First-principles data

Compound & Symmetry & Case & Functional & Remark & Result & experimental value \\
\hline
orthorhombic Br2 Cl1 Mn1 & Ama2, orthorhombic & - & r²SCAN+rVV10 & - & density 3.986 g/cm³; mean distance to the nearest neighbour 2.462 Å; lattice constant a 6.097 Å; lattice constant b 6.323 Å; lattice constant c 10.81 Å; mean distance from the Mn site to its 6 nearest neighbours 2.487 Å & - \\
rhombohedral Hf1 Lu1 N2 & R$\bar{3}$m, rhombohedral & - & mBEEF & - & calculated band gap 0.0 eV & - \\
hexagonal Al1 Hf1 Ta1 & P6$_{3}$/mmc, hexagonal & - & MACE-MPA-0 (machine-learned potential) & - & lowest optical phonon at the zone centre (negative if imaginary) 47.72 cm⁻¹ & - \\
211 MAX phase Ta$_{2}$AlC & - & - & optB88-vdW & - & formation energy -0.6 eV/atom & - \\
hexagonal Ga6 Ir1 Se1 Te1 & P$\bar{6}$, hexagonal & - & DFT-PBEsol & doubtful & density of states within about 0.4 eV of the Fermi level 0.331 states/eV per atom & - \\
monoclinic I1 Pb1 Sb1 Se2 & C2/m, monoclinic & - & DFT-HSE06 & - & calculated smallest direct gap 1.552 eV & - \\
polar orthorhombic HfO$_{2}$ & Pca2$_{1}$, orthorhombic & -2.25% strain along [001], no Poisson relaxation & DFT-r2SCAN & doubtful: two programs disagree under PBEsol & energy relative to the unstrained cell 7.189 meV/atom & - \\
RuBi2O6 & C2/m & - & SevenNet-0 (machine-learned potential) & - & shear modulus (Hill average) 34.57 GPa; Young's modulus (Hill average) 90.65 GPa; Poisson's ratio (Hill average) 0.311; longitudinal speed of sound in a polycrystal 3.934 km/s; transverse speed of sound in a polycrystal 2.059 km/s; elastic Debye temperature 285.1 K & - \\
orthorhombic Ba3 Cl2 Si1 & Immm, orthorhombic & - & PET-MAD-S 1.6 (machine-learned potential) & - & lowest optical phonon at the zone centre (negative if imaginary) 55.17 cm⁻¹ & - \\
rhombohedral Mo1 O12 Sc6 & R$\bar{3}$, rhombohedral & - & PET-OMat-S (machine-learned potential) & - & shear modulus (Hill average) 72.12 GPa; Young's modulus (Hill average) 188.1 GPa; elastic constant C11 242.3 GPa; elastic constant C12 121.2 GPa; elastic constant C13 106.6 GPa; elastic constant C33 289.2 GPa & - \\
tetragonal Bi1 In2 Pd4 Sb1 Zr4 & I$\bar{4}$, tetragonal & +1.5% equibiaxial strain in (001) & DFT-r2SCAN & - & calculated band gap 0.4 eV & - \\
RaSrSTe & R3m & on the lattice of BaSrSTe & PET-MAD-S 1.6+D3(BJ) (machine-learned potential) & - & bulk modulus 48 GPa & - \\
tetragonal F6 In2 Mo1 Na1 & P4/mmm, tetragonal & P4/mmm atomic arrangement with 67% mixed pairs & DFT (LDA) & doubtful: it includes the strain energy of another functional's geometry & energy relative to the Fm-3m order 68.26 meV/atom & - \\
β-BaCu$_{2}$S$_{2}$ & - & [110] axis strained uniaxially by -0.75% & PET-MAD-S 1.6 (machine-learned potential) & - & energy relative to the unstrained cell 0.219 meV/atom; uniaxial stress, positive in tension -0.523 GPa & - \\
CsIF6 & R-3m & - & DFT-r2SCAN & - & volume 20 Å³/atom & - \\
orthorhombic ordered ScCo$_{2}$Mg$_{0.5}$Zn$_{0.5}$ & Amm2, orthorhombic & - & DFT-PBEsol & - & lattice constant a 4.248 Å; lattice constant b 5.913 Å; lattice constant c 8.412 Å; density 6.528 g/cm³; mean distance to the nearest neighbour 2.522 Å & - \\
trigonal In1 Sc1 Si2 & P$\bar{3}$m1, trigonal & lattice fixed to that of ScAlSi$_{2}$ & r²SCAN+SOC & - & density of states within about 0.2 eV of the Fermi level 0.238 states/eV per atom & - \\
CoPt2Ni8 & C2/m & +0.5% biaxial strain in the (010) plane & DFT-r2SCAN & - & magnetic moment 0.8 μB/atom & - \\
CrFeSi2 & Fm-3m & - & DFT-PBEsol & - & density 6.247 g/cm³; mean distance to the nearest neighbour 2.419 Å; lattice constant a 5.587 Å; mean distance from the Cr site to its 8 nearest neighbours 2.419 Å & - \\
SrCuGa & P63/mmc & - & DFT-PBEsol & - & lowest optical phonon at the zone centre (negative if imaginary) 73.64 cm⁻¹ & - \\
trigonal C1 Mn6 N2 & P$\bar{3}$1m, trigonal & under 15 GPa pressure & SOGGA & - & density of states within about 0.2 eV of the Fermi level 1.005 states/eV per atom; spin polarisation near the Fermi level 16.85 %; largest spin moment on one atom 1.555 μB & - \\
orthorhombic Ag1 Pd3 & Cmmm, orthorhombic & - & DFT-PBEsol & - & transverse speed of sound in a polycrystal 2.241 km/s; elastic Debye temperature 304.3 K & - \\
HgMnSeTe & P-4m2 & - & DFT-PBEsol & not the ground state & density of states within about 0.2 eV of the Fermi level 0.156 states/eV per atom; spin polarisation near the Fermi level 3.02 %; largest spin moment on one atom 4.247 μB & - \\
trigonal ordered W$_{0.75}$Mo$_{0.25}$S$_{0.5}$SeTe$_{0.5}$ & P3m1, trigonal & - & HSEsol & doubtful & calculated band gap 0.4 eV & - \\
monoclinic Se4 Sn1 W1 & C2/m, monoclinic & - & r²SCAN+rVV10 & - & volume 24 Å³/atom & - \\
triclinic C3 S8 & P$\bar{1}$, triclinic & under 3 GPa pressure & optB88-vdW & - & volume 18 Å³/atom & C3 S8 (P-1) at ambient pressure: volume 20.98 Å³/atom (diffraction) \\
triclinic As2 Cd1 Co1 Mg1 O8 & P1, triclinic & under biaxial strain of +1.6% in the (001) plane, other dimensions fixed & DFT-HSE06 & - & largest spin moment on one atom 2.740 μB & - \\
tetragonal Br4 Ge1 Rb2 & I4/mmm, tetragonal & - & MS0 & - & electron effective mass 0.20 m_e & - \\
trigonal Cu5 Ni1 Rh4 & P3m1, trigonal & +0.5% equibiaxial strain in (0001) & DFT-r2SCAN & - & volume 13 Å³/atom & - \\
trigonal Nb1 O8 Si1 Sr1 V1 & P3, trigonal & - & PET-OMat-S (machine-learned potential) & - & volume 15 Å³/atom & - \\
hexagonal Au2 Nb1 & P6/mmm, hexagonal & +2% equibiaxial strain in (0001) & DFT-PBEsol & - & volume 17 Å³/atom & unstrained Au2 Nb1 (P6/mmm): volume 16.69 Å³/atom (diffraction) \\
rhombohedral C1 O2 & R$\bar{3}$c, rhombohedral & - & SCAN+rVV10 & doubtful: it includes the strain energy of another functional's geometry & formation energy -1.4 eV/atom & - \\